| compound | symmetry | case | experiment | theory | remark | result |
|---|---|---|---|---|---|---|
| CdAl2HfO6 | P-3m1 | - | - | DFT (PBE) | - | static k value 14.9 |
| GaNbS2Se2 | Pm | - | - | r2SCAN+D3(BJ) | - | unit cell dimension a 5.923 angstrom; unit-cell edge length b 3.530 angstrom; lattice constant c 6.490 angstrom |
| (010) monoclinic PtPdSi2 surface | P2_1/m, No. 11 | film 3.6 angstroms in thickness | - | DFT (PBEsol) | - | workfunction 4.94 eV |
| orthorhombic GaAl4P5 | Imm2, No. 44 | - | - | MACE-MPA-0+D3(BJ) (machine-learned potential) | - | lowest zone-center optical phonon frequency (negative if imaginary) 85.59 cm⁻¹ |
| (11-20) rhombohedral CuCrAsBr surface | R3m, No. 160 | film 3.7 angstroms in thickness | - | DFT (PBE) | - | ionization energy 5.10 eV |
| monoclinic MgCu2SnSe4 | C2/m, No. 12 | - | - | DFT (PBE) | - | V/N 21.1 A^3/atom |
| orthorhombic BaFe2S3 | Cmcm, No. 63 | - | - | DFT (PBE) | doubtful | DOS within ~0.4 eV of EF 0.644 states/eV per atom |
| tetragonal Pb2HfTiO6 | I4/m, No. 87 | - | - | DFT (LDA) | - | mass per unit volume 9.762 g/cc; average nearest-neighbor distance ⟨dNN⟩ 2.092 angstrom; unit cell dimension a 5.590 angstrom; lattice constant c 8.022 angstrom; mean Pb–neighbor distance (12 nearest neighbors) 2.815 angstrom |
| monoclinic Ag2Ni3Sn2 | C2/m, No. 12 | - | - | DFT (PBEsol) | - | V/N 16.7 A^3/atom |
| EuAgAs | P63/mmc | Sn substituting for As, 25% Sn | - | DFT (LDA) | doubtful | DOS within ~0.4 eV of EF 0.918 states/eV per atom; spin polarisation near the Fermi level 84.81 % |
| (110) cubic Cs2SiF6 surface | Fm-3m, No. 225 | film 12.5 angstroms in thickness | - | PET-MAD-S 1.6 (machine-learned potential) | - | surface energy per unit area 0.21 J/m² |
| cubic NiAl | P2_13, No. 198 | - | NiAl (Pm-3m): formation enthalpy -120 kJ/mol (thermochemical measurement) | DFT (PBE) | - | ΔEf -0.64 eV per atom |
| cubic TaNb3 | Fm-3m, No. 225 | - | - | DFT (PBEsol) | - | bulk modulus 188 GPa |
| PtTe2 | P-3m1 | neutral Pt vacancy, 27-atom cell, Te-rich | - | PBE+D3(BJ) | doubtful | formation enthalpy 0.81 eV |
| Li4ZrTiSi2O10 | P4mm | - | - | rigid-ion Morse (force field) | doubtful: it relaxed to a cell whose proportions differ from the given one's by over 8% | shear sound speed (polycrystalline) 5.228 km/s; Debye temperature (elastic) 794.6 K |
| hexagonal TaMoSe4 | P-6m2, No. 187 | neutral Mo vacancy (V_Mo), 24-atom supercell, referenced to the pure elements | - | DFT (PBE) | doubtful: it includes the strain energy of another functional's geometry | formation enthalpy 4.76 eV |
| Ge2SSe3 | - | isolated sheet | - | DFT (PBEsol) | - | unit cell dimension a 3.505 angstrom; unit-cell edge length b 6.124 angstrom; separation of the outermost nuclei along the surface normal 3.046 angstrom |
| (11-20) rhombohedral BiSb surface | R3m, No. 160 | film 6.7 angstroms in thickness | - | DFT (PBE) | - | CBM depth below vacuum 4.31 eV |
| rhombohedral InAl3O6 | R3, No. 146 | substitutional N on the O site (N_O) (3-fold site), 16.7% N-doped | - | PBE0 | doubtful | calculated largest Eg near the Fermi energy 3.259 eV |
| TlGaSeTe | P63mc | - | - | PBE+D3(BJ) | doubtful | DOS within ~0.2 eV of EF 0.106 states/eV per atom |
| rhombohedral MnGa4 | R-3m, No. 166 | substitutional Zn on the Ga site (Zn_Ga), 1 of 24 replaced | - | DFT (PBEsol) | - | DOS within ~0.4 eV of EF 0.347 states/eV per atom; M_tot per cell 0.000 μ_B; largest on-site spin moment 0.946 μ_B |
| monoclinic Ta2W2S5Se3 | Cm, No. 8 | neutral S antisite on the Se site (S_Se) (site 1 of 3), 24-atom supercell, referenced to the pure elements | - | optB88-vdW | doubtful: it includes the strain energy of another functional's geometry | formation enthalpy -0.97 eV |
| W2S3Te | Pmn21 | - | - | PBE+D3(BJ) | doubtful | average electron effective mass 0.53 m_0 |
| hexagonal NaO | P-62m, No. 189 | neutral Na vacancy (V_Na) (site 2 of 2), 36 atoms/cell | - | DFT (LDA) | doubtful: the moment doesn't fit the electron count, so bands are partly filled on this k-mesh | calculated largest Eg near the Fermi energy 1.754 eV; calculated HOMO-LUMO gap 0.000 eV |